First-principles data

In₂AlNAs₂ (I-4m2, No. 119), (100) facet, 7.9-Å-thick slab by HSEsol => ionisation energy 5.1 eV
Mg₃Y₃IrPt₂ (P-62m, No. 189), (10-10) facet, 12.6-Å-thick slab by DFT-LDA => E_vac − EF 2.7 eV
ZnIn2Se4, Li substituting for Zn in a sheet, 1 in 4 by r²SCAN (remark: doubtful) => E_vac − EF 6.8 eV
La₂PbI₂ (R-3m, No. 166), sheet, 2L by r²SCAN+D3(BJ) => EA 4.0 eV
FeRh₂Al₈, (001) film, thickness: approx. 11 Å, indexing: ordered cell, substitution: Ga for outermost Al by HSE (remark: doubtful) => E_vac − EF 4.5 eV
Fe7Co (P-6m2) by SevenNet-l3i5 (machine-learned potential) (remark: without LO-TO splitting) => highest optical phonon frequency at Γ 392 cm-1
CsCdAs (P4/nmm, No. 129), (100) facet, 13.8-Å-thick slab by DFT-LDA (remark: doubtful: the gap is so narrow that the bands may be crossed or inverted) => calculated electronic band gap 0.1 eV
MgZn₂O₃ (P-3m1, No. 164), (10-10) facet, 5.2-Å-thick slab by HSE => calculated smallest direct gap 1.387 eV [measured: MgZn2O3 (alloy, P63mc): band gap = 3.99 eV (film, optical transmission)]
ordered Ga₀.₂₅Al₀.₇₅N (P-4m2, No. 115), substitutional mercury impurity at the aluminum site (Hg(Al)) (site 2 of 2), 1/24 substitution by TM => M_tot per cell 1 Bohr magnetons, largest atomic spin magnetic moment 0.124 Bohr magnetons
MgLa₂Al (P4/mmm, No. 123), substitutional silicon impurity at the aluminum site (Si(Al)), 1/8 substitution by r²SCAN+SOC => ΔE_sub -0.4 eV
Ti₂NbCN₂ (I4/mmm, No. 139), (001) facet, 12.8-Å-thick slab by PBEsol+DMFT => largest lasting magnetic moment of any d shell in the paramagnetic regime 0.069 Bohr magnetons, max. instantaneous d moment 1.638 Bohr magnetons, quasiparticle mass enhancement factor m*/mb 1.131
RbWCl₆ (R-3m, No. 166), substitutional manganese impurity at the tungsten site (Mn(W)), 1/4 substitution by GGA-PBEsol => spin polarisation near the Fermi level 43.68 %, M_tot per cell 5 Bohr magnetons, largest atomic spin magnetic moment 2.776 Bohr magnetons
SrCaRhGa (R3m), (11-20) surface, 6.4 Å film by HSE => calculated electronic band gap 0.0 eV
Bi3O5 (P-1), Sn substituting for Bi (site 1 of 4), 1 in 12 by MS-PBEl => M_tot per cell 0.999 Bohr magnetons, largest atomic spin magnetic moment 0.181 Bohr magnetons
rock-salt titanium nitride (Fm-3m, No. 225), substitutional silicon impurity at the titanium site (Si(Ti)), 1/27 substitution by GGA-PBEsol => ΔE_sub 3.3 eV
double perovskite Y₂CoMnO₆, (010) facet, 8.3-Å-thick slab by GGA-PBEsol => electronic density of states near the Fermi level (within about 0.2 eV) 0.396 states/eV per atom, spin polarisation near the Fermi level -53.88 %, largest atomic spin magnetic moment 2.939 Bohr magnetons
TiPt₅ (Cmmm, No. 65), (100) facet, 3.9-Å-thick slab by HSE (remark: doubtful: it includes the strain energy of another functional's geometry) => surface energy 2.2 J m⁻²
Y₅NiPb₃ (P6₃/mcm, No. 193), substitutional silver impurity at the nickel site (Ag(Ni)), 1/4 substitution by r²SCAN+rVV10 => electronic density of states near the Fermi level (within about 0.4 eV) 0.650 states/eV per atom
CuNiO2 (C2/m), (100) surface, 12.1 Å film by TASK => electronic density of states near the Fermi level (within about 0.2 eV) 0.257 states/eV per atom, spin polarisation near the Fermi level -23.95 %, largest atomic spin magnetic moment 1.672 Bohr magnetons
In₅Al₂As₄Sb₃ (Cm, No. 8), substitutional gallium impurity at the aluminum site (Ga(Al)) (next to 3 As and 1 Sb), 1/6 substitution by r²SCAN => calculated E_LUMO − E_HOMO 0.000 eV
Hf₂Ni₃CuAl₂ (P3m1, No. 156) by HSE (remark: doubtful: it includes the strain energy of another functional's geometry) => formation energy per atom -0.6 eV per atom
A15 Ta₃Sn, substitutional magnesium impurity at the tantalum site (Mg(Ta)), 1/24 substitution by r²SCAN+SOC => electronic density of states near the Fermi level (within about 0.4 eV) 0.804 states/eV per atom
SrCu₂SiS₄ (I-42m, No. 121) by HSE => calculated largest gap near EF 2.620 eV, calculated E_LUMO − E_HOMO 2.620 eV [measured: SrCu2SiS4 (trigonal): band gap = 3.4 eV]
HfZrMo (I4mm), (100) surface, 6.7 Å film by r²SCAN+SOC (remark: doubtful: the cells may differ in a second way, such as a distortion that only some of them made, so their differences needn't come from the stated change) => E_vac − EF 3.4 eV
ordered Ga₀.₆₂₅Al₀.₃₇₅P (Cm, No. 8), neutral gallium vacancy (V(Ga)) (site 1 of 5), simulation box of 32 atoms by GGA-PBEsol => calculated E_LUMO − E_HOMO 0.000 eV
CaPtGe (Imm2, No. 44), substitutional nickel impurity at the platinum site (Ni(Pt)), 1/8 substitution by HSE => electronic density of states near the Fermi level (within about 0.4 eV) 0.309 states/eV per atom
wurtzite-derived zinc silicon nitride, substitutional indium impurity at the silicon site (In(Si)), 1/8 substitution by r²SCAN-L => M_tot per cell 1 Bohr magnetons, largest atomic spin magnetic moment 0.131 Bohr magnetons
Bi₂PoSe₂ (R3m, No. 160) by vdW-DF-C09 (remark: doubtful: the gap is so narrow that the bands may be inverted) => mh* (harmonic average over directions) 0.191 m_e
Cr₂TiNbN₄ (P1, No. 1), substitutional carbon impurity at the nitrogen site (C(N)) (site 5 of 8), 1/16 substitution by SevenNet-l3i5 (machine-learned potential) => ΔE_sub 0.8 eV
Hf4FeGa (P4/mcc), Pb substituting for Ga, 1 in 4 by TASK => electronic density of states near the Fermi level (within about 0.4 eV) 0.813 states/eV per atom
TaNbN (P-3m1), W substituting for Nb, 1 in 8 by r²SCAN => lattice parameter a 3.093 Å, unit-cell parameter c 9.711 Å, mean dopant-site bond length (CN = 3) 2.155 Å, relative change in mean atomic volume -0.782 %
KAs2 (C2/m) by r²SCAN => electron band mass 0.19 m_e